Calculated properties

With DFT (PBEsol), we obtain for a (101) film of LiMgN (about 12 Å thick) a lattice constant a of 3.488 Å, a lattice constant b of 6.163 Å, a mean nearest-neighbor separation of 2.086 Å and a distance between the outermost atomic planes of 10.07 Å.
Calculations on W substituting for Ti in Hf3TiAl2C2 [P3m1] (1 in 4) with r2SCAN meta-GGA yield a lattice constant a of 3.211 Å, a c of 14.11 Å, an average bond length at the dopant site (3 nearest neighbors) of 2.128 Å and a volume change per atom of -0.766 %.
With DFT (PBE), we obtain for orthorhombic ordered Hf$_{0.25}$Ti$_{0.75}$O$_2$ [Cmmm, #65] a lattice constant a of 6.632 Å, a lattice constant b of 6.677 Å and a c of 6.090 Å.
Calculations on bismuth substituting for selenium (site 2 of 4) in orthorhombic TaW$_3$Se$_8$ [Pmm2, #25] (6.25% Bi) with PBE+D3(BJ) yield a lattice constant a of 3.274 Å, a lattice constant b of 13.18 Å, a c of 5.712 Å, an average bond length at the dopant site (3 nearest neighbors) of 2.969 Å and a volume change per atom of 2.185 %.
Calculations on alpha-MgPd3 [I4/mmm] with DFT (PBE) yield a lattice constant a of 3.967 Å and a c of 15.87 Å. Experimentally, it has a = 3.923, c = 15.653 Å (powder X-ray diffraction).
With DFT (PBEsol), we obtain for aluminum substituting for silicon (site 1 of 4) in monoclinic ordered Zr$_{0.25}$Ti$_{0.75}$Si [Pm, #6] (12.5% Al) a lattice constant a of 5.092 Å, a lattice constant b of 3.678 Å, a c of 6.620 Å, an average bond length at the dopant site (9 nearest neighbors) of 2.654 Å and a volume change per atom of 1.614 %.
With DFT (PBE), we obtain for Zn substituting for Ga (site 2 of 2) in MnGa2S4 [I-4] (10% Zn) a lattice constant a of 5.444 Å, a c of 10.54 Å, an average bond length at the dopant site (4 nearest neighbors) of 2.351 Å and a volume change per atom of -0.832 %.
With DFT (PBE), we obtain for tin substituting for bismuth in tetragonal Rb$_2$Sc$_2$Bi$_2$S [I4/mmm, #139] (1 in 10) a lattice constant a of 5.029 Å, a c of 18.86 Å, an average bond length at the dopant site (4 nearest neighbors) of 3.075 Å and a volume change per atom of 0.339 %.
Calculations on antimonselite (antimony selenide) with r²SCAN+D3(BJ) yield a lattice constant a of 12.02 Å, a lattice constant b of 3.984 Å and a c of 11.57 Å. In experiments on it, a = 11.788, b = 3.979, c = 11.635 Å (300 K, powder XRD, on the paper's own axes).
Calculations on zinc substituting for gallium (4-fold site) in monoclinic ordered GaAl$_{0.5}$In$_{0.5}$O$_3$ [Cm, #8] (1 in 6) with DFT (PBE) yield a lattice constant a of 12.77 Å, a lattice constant b of 3.145 Å, a c of 5.972 Å, an average bond length at the dopant site (4 nearest neighbors) of 1.933 Å and a volume change per atom of 0.738 %.
Calculations on a two-dimensional structure of Sc$_2$SeS$_2$ with DFT (PBEsol) yield a lattice constant a of 3.717 Å, a lattice constant b of 6.435 Å, a mean nearest-neighbor separation of 2.555 Å, a distance between the outermost atomic planes of 5.947 Å and a S–neighbour distance averaged over the 3 closest atoms of 2.584 Å.
Calculations on zinc substituting for antimony in rhombohedral BiSbTe$_3$ [R3m, #160] (1 in 7) with PBE+D3(BJ) yield a lattice constant a of 4.296 Å, a c of 30.03 Å, an average bond length at the dopant site (6 nearest neighbors) of 2.958 Å and a volume change per atom of -1.499 %.
With DFT (PBE), we obtain for orthorhombic ordered Ge$_{0.75}$Si$_{0.25}$O$_2$ [Cmmm, #65] a lattice constant a of 6.249 Å, a lattice constant b of 6.268 Å and a c of 5.723 Å.
Calculations on Bi substituting for Cu in CuSe2O5 [P-1] (1 in 4) with rev-vdW-DF2 yield a lattice constant a of 5.081 Å, a lattice constant b of 6.682 Å, a c of 8.126 Å, an average bond length at the dopant site (4 nearest neighbors) of 2.297 Å and a volume change per atom of 6.643 %.
Calculations on lead substituting for lithium in tetragonal lithium hydroxide [P4/nmm, #129] (under -1% of biaxial strain in the (001) plane, 1 in 8) with PBE+D3(BJ) yield a lattice constant a of 3.471 Å, a c of 4.373 Å, an average bond length at the dopant site (4 nearest neighbors) of 2.336 Å and a volume change per atom of 6.481 %.
Calculations on hexagonal KSrCO$_3$F [P$\bar{6}$m2, #187] with DFT (PBEsol) yield a lattice constant a of 5.230 Å and a c of 4.686 Å. When it is measured, a = 5.26, c = 4.696 Å.